CsTaCl₃ in P6₃/mmc was studied in DFT (LDA) (remark: doubtful: a missing or small moment may come from starting with too little spin, or none), where its density of electronic states g(E) within roughly 0.2 eV on either side of the Fermi level equals 0.349 states/eV per atom.

double perovskite Sr₂AlTaO₆ (+2% [110] uniaxial strain) was studied in TPSSh, where its calculated energy band gap equals 4.49 eV.

Within DFT-HSE06, Y₃Tl in Pm-3m is found to have a softest optical mode frequency at q = 0 (negative if unstable) of 79.47 cm^-1.

Within DFT (LDA), C₂Cl₄N₃P in Cmcm ((010) biaxial strain, ε = +1.5%) is found to have an energy difference ΔE with respect to the unstrained lattice of 0.645 meV atom⁻¹ and an average of the two in-plane principal stresses (tension taken as positive) of 0.357 GPa.

Within DFT-PBEsol, Co₂MgSi in Fm-3m is found to have a formation energy of -0.36 eV per atom.

CsTlTaCl6 in P3m1 (-1.5% biaxial strain in the (0001) plane) was studied in DFT-PBEsol, where its volume equals 27.5 A^3/atom.

ScTiZr₆ in P-6m2 was studied in PET-OMat-S (machine-learned potential) (remark: without LO-TO splitting), where its highest Γ-point phonon frequency equals 207 cm^-1.

Within sX-LDA, LuCuO₃ in Pbcm (applied [010]–[001] shear of +2.25%) is found to have an E_onset (α = 10 μm⁻¹) of 3.162 eV, a reflectivity R(λ = 589 nm) of 20.29 %, a refractive index at 589 nm of 2.639, an imaginary part of the refractive index at 589 nm of 0.000, a refractive index at 193 nm of 1.592 and an imaginary part of the refractive index at 193 nm of 0.569.

Within DFT-HSE06, Sr₂WTiO₆ in C2/m is found to have a Debye temperature (elastic) of 544.2 K.

Within HSE06+D3(BJ), C₅₂H₃₂N₆ in P-1 (under 1 GPa pressure) (remark: doubtful: the cell isn't fully relaxed) is found to have a calculated smallest valence-to-conduction band gap at the same k-point of 2.314 eV.

Within DD-RSH-CAM, CsBrF2 in R-3m (on the lattice of RbBrF2) is found to have a calculated smallest valence-to-conduction band gap at the same k-point of 7.812 eV.

YCr₂Ga₂ in I4/mmm was studied in PET-OMat-S (machine-learned potential), where its formation energy equals -0.13 eV per atom.

ScTi₂VO₆ in R3 was studied in SevenNet-l3i5 (machine-learned potential), where its volume equals 11.1 A^3/atom.

LiH3O2 in C2/m (+0.75% biaxial strain in the (001) plane) was studied in r²SCAN-L, where its directional harmonic mean hole mass ⟨1/m_h*⟩⁻¹ equals 3.563 m₀.

Within DFT-r2SCAN, Mn7Co in R-3m is found to have a lattice parameter a of 4.373 Å, a c lattice constant of 21.36 Å, a volumetric mass density of 6.244 g/cm^3 and an average nearest-neighbor distance ⟨d_NN⟩ of 2.584 Å.

Within rev-vdW-DF2, Ga2TeSe in P63mc (-1.6% biaxial strain in the (0001) plane) is found to have a calculated smallest valence-to-conduction band gap at the same k-point of 0.552 eV. Experiment gives GaTe0.5Se0.5 (alloy, monoclinic, C2/m) a band gap of 1.8 eV (nanostructure, photoluminescence).

ScOI in C2/m ((100) biaxial strain, ε = -3%) was studied in DFT (LDA), where its directional harmonic mean hole mass ⟨1/m_h*⟩⁻¹ equals 0.647 m₀.

Within DFT (LDA), CuLi₂IrH₆ in P-3m1 is found to have a softest optical mode frequency at q = 0 (negative if unstable) of -67.81 cm^-1.

pyrite-type GeN2 in Pa-3 was studied in PET-OMAD-S (machine-learned potential), where its volume equals 8.6 A^3/atom.

CaHfSiGeO₇ in P1 was studied in vdW-DF2 (remark: doubtful), where its directional harmonic mean hole mass ⟨1/m_h*⟩⁻¹ equals 3.193 m₀.

Cu₂ZnGeS₄ in Ama2 ((001) biaxial strain, ε = -1%) was studied in DFT-HSE06, where its lattice parameter a equals 7.503 Å, its b-axis length equals 7.487 Å, its c lattice constant equals 10.64 Å, its volumetric mass density equals 4.371 g/cm^3, its average nearest-neighbor distance ⟨d_NN⟩ equals 2.254 Å and its minimum distance from Ge to its nearest neighbors equals 2.189 Å. Measurements on unstrained Cu2ZnGeS4 (orthorhombic wurtz-stannite, Pmn21) find a density of 4.37 g/cm³ (observed).

Pb₂Cd₃SnS₆ in P3m1 was studied in DFT-HSE06, where its formation energy equals -0.53 eV per atom.

CrAu₃ in Pm-3m (ferromagnetic alignment) was studied in DFT-PBEsol, where its lattice parameter a equals 4.042 Å, its volumetric mass density equals 16.17 g/cm^3 and its average nearest-neighbor distance ⟨d_NN⟩ equals 2.858 Å.

Ti₂Rh₂In in P4/mbm (at the lattice parameters of Ti₂Co₂In) was studied in DFT-r2SCAN, where its calculated energy band gap equals 0.00 eV.